DFT results

1. rutile titanium(IV) oxide (P42/mnm), biaxially strained by -1.2% in the (100) plane: GFN1-xTB (tight binding) cell volume per atom 9.2 Å3/atom; vs lab value: unstrained TiO2 (P42/mnm): volume = 10.38 Å³/atom (diffraction)
2. Co3Cu2 (C2/m), biaxially strained by -0.8% in the (100) plane: MACE-MPA-0 (machine-learned potential) cell volume per atom 11.3 Å3/atom
3. MgCoGa4 (I4/mcm): GGA-PBE cell volume per atom 16.8 Å3/atom
4. GdNi4Pb2 (I4/mcm): PBE+U cell volume per atom 17.5 Å3/atom
5. CaBaHfZrO6 (Pm), uniaxial [100] strain of +3%: r²SCAN cell volume per atom 14.3 Å3/atom
6. AuAgIn (P63/mmc): GGA-PBEsol cell volume per atom 18.4 Å3/atom
7. AlBP2 (P-6m2): rev-vdW-DF2 cell volume per atom 21.0 Å3/atom
8. Zn3Sb2 (P42/nmc): PET-OMat-S (machine-learned potential) cell volume per atom 25.8 Å3/atom